We ran GGA-PBEsol on tetragonal RuCoSi2 [P4/mmm] and found that its atomic volume is 11.4 A^3/atom.
When monoclinic CoPt3GeSi3 [Pm] is calculated with GGA-PBE, the atomic volume is 14.7 A^3/atom.
We ran GGA-PBEsol on monoclinic NiAg11Sn3Sb [Pm] (-2% biaxial strain parallel to (100)) and found that its atomic volume is 17.6 A^3/atom.
When trigonal Hg3Zn3SeTe5 [P3m1] (+1.5% biaxial strain parallel to (0001)) is calculated with WC, the atomic volume is 30.5 A^3/atom.
We ran GGA-PBEsol on KSrCO3F [P-6m2] and found that its atomic volume is 15.8 A^3/atom. Experimentally, it has a volume of 16.07 Å³/atom (293 K, diffraction).
We ran RPBE on rhombohedral Bi2P2Se3 [R-3m] and found that its atomic volume is 27.4 A^3/atom.
We ran AM05 on Zr2Nb3C2N3 [R3m] (at 12 GPa) and found that its atomic volume is 10.8 A^3/atom.
When 4H-barium ruthenate [P6_3/mmc] is calculated with PET-OMAD-S (machine-learned potential), the atomic volume is 13.2 A^3/atom. In experiments on BaRuO3 (R-3m), the volume is 13.78 Å³/atom (diffraction).
When tetragonal CuCo7 [P4/mmm] (-1.5% biaxial strain parallel to (001)) is calculated with MEAM (force field), the atomic volume is 11.0 A^3/atom.
We ran DFT-LDA on fcc antimony [Fm-3m] and found that its atomic volume is 25.6 A^3/atom. Experiment gives it a volume of 24.49 Å³/atom (diffraction).
When Hf2ZrSiO8 [I-4m2] (+1.5% biaxial strain in the (001) plane) is calculated with GGA-PBEsol, the atomic volume is 12.3 A^3/atom.
We ran MACE-MPA-0 (machine-learned potential) on monoclinic MgMnOS [Cm] and found that its atomic volume is 14.6 A^3/atom.
When NbP [P63/mmc] (started as NiAs type) is calculated with GGA-PBE, the atomic volume is 16.0 A^3/atom.
We ran SevenNet-0 (machine-learned potential) on cubic ytterbium monoxide [Fm-3m] and found that its atomic volume is 13.4 A^3/atom. In experiments on it, the volume is 14.35 Å³/atom (diffraction).
We ran PBE+D3(BJ) on orthorhombic silicon diselenide [Ibam] (-1.2% uniaxial deformation along [001]) and found that its atomic volume is 26.6 A^3/atom. Experimentally, unstrained SiSe2 (Ibam) has a volume of 28.28 Å³/atom (diffraction).
We ran SevenNet-l3i5 (machine-learned potential) on tetragonal Sr2TiMnO6 [P4/mmm] (+0.8% biaxial strain parallel to (001)) (remark: not the ground state) and found that its atomic volume is 12.1 A^3/atom.
We ran SevenNet-l3i5 (machine-learned potential) on cubic ScCoTe [F-43m] and found that its atomic volume is 18.6 A^3/atom.
We ran GGA-PBEsol on orthorhombic PdPt3Si4 [Amm2] and found that its atomic volume is 14.3 A^3/atom.
We ran GGA-PBE on orthorhombic SnWO5 [Pmn2_1] and found that its atomic volume is 14.5 A^3/atom.
We ran GGA-PBEsol on orthorhombic VRuNb2O8 [Immm] (-2% biaxial strain parallel to (001)) (remark: doubtful) and found that its atomic volume is 10.6 A^3/atom.
When orthorhombic Pb4C3Ge [Amm2] (-3% biaxial strain parallel to (010)) is calculated with BLYP, the atomic volume is 23.8 A^3/atom.
We ran DFT-LDA on tetragonal LaTiO2S [P4/mmm] and found that its atomic volume is 14.5 A^3/atom.
We ran rev-vdW-DF2 on trigonal Al2B4N5P [P3m1] (under 3 GPa) and found that its atomic volume is 10.8 A^3/atom.
When tetragonal Ni3Cu2Al5 [P4/mmm] is calculated with GGA-PBE, the atomic volume is 12.6 A^3/atom.